With DFT (PBEsol), we obtain for Ga1 N1 (remark: without LO-TO splitting) an ω_max(Γ) of 677 cm⁻¹. In the lab, it shows a highest zone-centre phonon of 692 cm⁻¹ (300 K, inelastic x-ray scattering). With r2SCAN meta-GGA, we obtain for Si7 Sn3 in R3m, rhombohedral (remark: without LO-TO splitting) an ω_max(Γ) of 486 cm⁻¹. With MACE-MPA-0 (machine-learned potential), we obtain for NaCl-type LuBi (uniaxial [111] strain of +0.8%) (remark: without LO-TO splitting) an ω_max(Γ) of 113 cm⁻¹. Calculations on K1 Nb1 O3 in P4mm, tetragonal (+2.25% biaxial strain in (001), no Poisson relaxation) with DFT-LDA (remark: without LO-TO splitting) yield an ω_max(Γ) of 534 cm⁻¹. Experiment gives unstrained K1 Nb1 O3 (orthorhombic perovskite, Amm2) a highest zone-centre phonon of 601 cm⁻¹ (ceramic, Raman).